First-principles data

compound, space group, system, functional, remark, result, experiment
Cr₃Cd₂O₈, "P1̄, no. 2", -, DFT-r2SCAN, -, highest spin moment of any atom 2.020 μ_B, -
Ga₂S₂Te, "I4₁md, no. 109", -3.6% biaxial strain in the (001) plane, DFT-PBEsol, -, hole effective mass mh* harmonically averaged over directions 0.425 m₀; total energy per atom referenced to zero strain 14.88 meV/atom; mean in-plane normal stress in the tension-positive convention -2.637 GPa, -
InGa3P2As2, Pmm2, "+1% biaxial strain in the (001) plane, other dimensions held", MACE-MPA-0 (machine-learned potential), -, total energy per atom referenced to zero strain 2.179 meV/atom; mean in-plane normal stress in the tension-positive convention 1.433 GPa, -
ordered In₀.₂₅Ga₀.₇₅As₀.₅Sb₀.₅, "R3m, no. 160", -, rev-vdW-DF2, doubtful, DOS within ~0.2 eV of EF 0.039 states/eV per atom, -
AgInFe2Te4, I-42m, -, DFT-PBEsol, -, volume 29 A^3/atom, -
ordered Ge₀.₅Si₀.₅S₂, "I4̄, no. 82", -, MACE-MPA-0 (machine-learned potential), -, "C44 22.15 GPa; Poisson's ratio (Hill) 0.224; aggregate compressional wave velocity VP 4.093 km/s; speed of sound (shear waves, polycrystal) 2.441 km/s; Debye temperature from elastic wave velocities 277.8 K", -
MnP, "P6₃/mmc, no. 194", -, DFT-r2SCAN, not the ground state, DOS within ~0.2 eV of EF 0.551 states/eV per atom; ⟨vF⟩ 4.395 10⁵ m/s; spin polarisation of the electronic states near the Fermi level -32.75 %; highest spin moment of any atom 3.071 μ_B, MnP (Pnma): ordered moment 1.3 μB (for Mn)
Ni3Al4, C2/m, +0.5% uniaxial strain along [010], DFT-PBEsol, -, lattice parameter along the a axis 11.29 angstrom; lattice constant b 3.860 angstrom; c-axis lattice parameter 4.740 angstrom; mass density 4.798 g/cc; avg. NN distance rNN 2.393 angstrom; smallest first-neighbour distance of aluminum 2.375 angstrom, -
In2B2N3P, Pmm2, at 2 GPa, DFT (LDA), -, CBM effective mass 0.25 m₀, -
ordered BiSeI₀.₅Cl₀.₅, "Pmn2₁, no. 31", -, DFT (LDA), -, CBM effective mass 0.31 m₀, -
Cr₅Na₄O₁₂, "P3̄, no. 147", -, PBE+U, -, volume 11 A^3/atom, -
HfZrTiN3, P3m1, +1.5% biaxial strain in the (0001) plane, DFT-PBE, -, strain along the (0001) plane normal -1.176 %, -
AgIn₂Sr, "P4/mmm, no. 123", +1.5% uniaxial strain along [100], PET-OMat-S (machine-learned potential), -, softest optical mode frequency at q = 0 (negative if unstable) 63.65 cm⁻¹, -
Fe2Co, I4/mmm, -, DFT-r2SCAN, not the ground state, total magnetic moment per atom 2.3 μB/atom, -
ordered Ga₀.₇₅Al₀.₂₅As, "Cm, no. 8", "-4.5% biaxial strain in the (010) plane, other dimensions held", DFT (LDA), doubtful, total energy per atom referenced to zero strain 57.58 meV/atom, -
Mn₃LaAs₃, "P6₃/mmc, no. 194", -, DFT-PBE, -, volume 22 A^3/atom, -
SiO2, P6222, -, DFT-PBE, -, computed smallest valence-to-conduction band gap at the same k-point 5.768 eV, "SiO2 (P42/mnm): optical gap 8.75 eV (single crystal, 290 K, optical absorption threshold)"
cubic CaSiO3 perovskite, Pm-3m, -, GW (G0W0 from LDA), -, computed band gap 5.7 eV, -
V₂Rb₂Sb₂O₇, "P3̄m1, no. 164", -, PBE+U, -, ΔEf -2.1 eV/atom, -
ordered Fe₃Ge₀.₅Si₀.₅, "P4/mmm, no. 123", -, DFT-PBE, -, DOS within ~0.2 eV of EF 0.744 states/eV per atom; spin polarisation of the electronic states near the Fermi level -58.66 %; highest spin moment of any atom 2.218 μ_B, -
Sn3P4, P63/m, -, PET-MAD-S 1.6 (machine-learned potential), -, volume 30 A^3/atom, -
AlC, "P6₃/mmc, no. 194", -, WC, -, computed band gap 0.0 eV, -
Sb₂STe₂, -, "2D form, +2.4% biaxial strain in its plane", PBE0@PBE, -, computed band gap 1.9 eV, -
Zr₂MgCaP₄, "P4/mmm, no. 123", -, MACE-MPA-0 (machine-learned potential), -, shear modulus (VRH average) 54.12 GPa; aggregate Young's modulus Y (VRH) 135.4 GPa; C11 207.8 GPa; C12 26.05 GPa; C13 33.44 GPa; C33 214.5 GPa, -